Task: estimate the PBEsol result for 2H-CuAlO2 (P63/mmc) (-3% uniaxial strain along [0001]).
Answer: lattice parameter along the a axis 2.876 angstrom, lattice parameter c 10.95 angstrom, D_calc 5.191 g cm⁻³, mean nearest-neighbour distance 1.833 angstrom, min. Cu–1NN distance 1.810 angstrom and maximum first-shell bond length around copper 1.810 angstrom
When unstrained CuAlO2 (P63/mmc) is measured, a = 2.858, c = 11.293 Å (diffraction). When unstrained CuAlO2 (rhombohedral, R-3m) is measured, the density is 5.104 g/cm³ (X-ray).

Task: estimate the PBE+U result for 6H-perovskite NiIr2Ba3O9.
Answer: ΔE_f -2.08 eV per atom